DFT results

Within r2SCAN+D3(BJ)-ATM+SOC, CuPTe2 (R-3m, #166) (remark: doubtful) is found to have an average Fermi velocity of 9.128 10⁵ m/s.

HfCu2Al (P4mm) was studied in PET-OMat-S (machine-learned potential) (remark: without LO-TO splitting), where its maximum zone-center phonon frequency (no LO-TO splitting) equals 278 cm⁻¹.

Within HSE06@PBE, a sheet of GeS (+2.4% biaxial strain in its plane) is found to have a theoretical VBM–CBM gap of 2.15 eV.

A freestanding sheet of VSe2 (+2% equibiaxial in-plane strain) was studied in HSE06 (remark: doubtful: the run may have ended in a false, metastable or unconverged electronic or spin state), where its theoretical VBM–CBM gap equals 0.67 eV.

Ti3Pb3S2O2 (C2, #5) was studied in LAK (remark: doubtful: it includes the strain energy of another functional's geometry), where its formation energy equals -1.10 eV/atom.

TaNbMo2Al12 (Pmmm, #47) (uniaxial [100] strain of -3.6%) was studied in MACE-MPA-0 (machine-learned potential), where its strain energy per atom equals 7.557 meV/atom and its axial stress under uniaxial loading (tensile positive) equals -4.303 GPa.

Ba2TiSnO6 (P4/mmm) (+1.5% biaxial strain in the (001) plane) was studied in PBEsol, where its theoretical lowest direct bandgap equals 2.360 eV.

Within rev-vdW-DF2, SnBi2Sb2Te7 (P3m1, #156) is found to have a D_calc of 6.933 g/cm³, an average nearest-neighbor distance of 3.098 Å, a lattice parameter a of 4.394 Å, a unit cell dimension c of 23.97 Å and an average Sn-site bond length (6 nearest neighbors) of 3.161 Å.

SrHfPt2Ga2 (Imm2, #44) (under 0.5 GPa) was studied in PET-OMAD-S (machine-learned potential), where its average volume per atom equals 19.7 Å3/atom.

Sr2FeCuO6 (Fm-3m, #225) (uniaxial [111] strain of +2.4%) was studied in revPBE, where its DOS within ~0.2 eV of EF equals 0.437 states/eV per atom, its degree of spin polarisation around EF equals -38.72 % and its largest on-site spin moment equals 2.443 μ_B.

Within LAK, Sn2Si3C4Ge (P3m1, #156) (under biaxial strain of -2.25% in the (0001) plane, other dimensions fixed) is found to have a theoretical VBM–CBM gap of 0.00 eV.

ThB12 (Fm-3m) (at 2.5 GPa) was studied in SevenNet-l3i5 (machine-learned potential) (remark: without LO-TO splitting), where its maximum zone-center phonon frequency (no LO-TO splitting) equals 923 cm⁻¹.

NbMoN2 (P-6m2, #187) (under 10 GPa) was studied in LDA, where its DOS within ~0.2 eV of EF equals 0.385 states/eV per atom.

MnSn2 (I4/mcm, #140) (uniaxial [100] strain of -1%) was studied in PET-OMat-S (machine-learned potential), where its average volume per atom equals 19.2 Å3/atom. Experimentally, unstrained MnSn2 (I4/mcm) has a volume of 19.94 Å³/atom (157 K, diffraction).

Ru2N (I41/amd, #141) was studied in PBEsol, where its D_calc equals 10.81 g/cm³, its average nearest-neighbor distance equals 2.016 Å, its lattice parameter a equals 4.023 Å, its unit cell dimension c equals 8.205 Å and its average Ru-site bond length (3 nearest neighbors) equals 2.074 Å.

MgO (Fm-3m, #225) ((111)-plane biaxial strain: -2.4%) was studied in RPBE, where its average volume per atom equals 9.7 Å3/atom. In experiments on unstrained MgO (Fm-3m), the volume is 9.34 Å³/atom (296 K, diffraction).

Pb3SnTi2O9 (P4/mmm, #123) was studied in PBEsol, where its formation energy equals -2.04 eV/atom.

TiIr3Si3Ge (Pm) was studied in vdW-DF-cx, where its formation energy equals -0.55 eV/atom.

Within rSCAN, rock-salt TiN (Fm-3m, #225) (uniaxial [001] strain of +1%) is found to have a DOS within ~0.2 eV of EF of 0.410 states/eV per atom, an average Fermi velocity of 7.270 10⁵ m/s, a strain energy per atom of 1.556 meV/atom and an axial stress under uniaxial loading (tensile positive) of 5.489 GPa.

Within PBEsol, CdI2-type PdTe2 is found to have an average volume per atom of 23.9 Å3/atom. Experiment gives it a volume of 23.90 Å³/atom (113 K, diffraction).

B1 BaO (under 2 GPa) was studied in PBE+SOC, where its theoretical VBM–CBM gap equals 1.99 eV. As measured, BaO (rocksalt, Fm-3m) at ambient pressure has a band gap of 4.0 eV.

Na7LiB4O10 (P1, #1) (under biaxial strain of +2% in the (001) plane, other dimensions fixed) was studied in PBEsol, where its theoretical VBM–CBM gap equals 3.45 eV.

EuNi2Ge2 (I4/mmm, #139) (uniaxial [110] strain of -0.5%) was studied in PBE, where its lattice parameter a equals 4.128 Å, its unit cell dimension c equals 10.08 Å, its D_calc equals 8.020 g/cm³, its average nearest-neighbor distance equals 2.542 Å, its min. Eu–1NN distance equals 3.204 Å and its longest Eu–neighbour distance in the first coordination sphere equals 3.257 Å. In experiments on unstrained EuNi2Ge2 (CeGa2Al2 (BaAl4) type, I4/mmm), a = 4.14, c = 10.1 Å (X-ray diffraction).

Pt4Bi7Sb (R3, #146) was studied in PET-OMat-S (machine-learned potential), where its formation energy equals -0.22 eV/atom.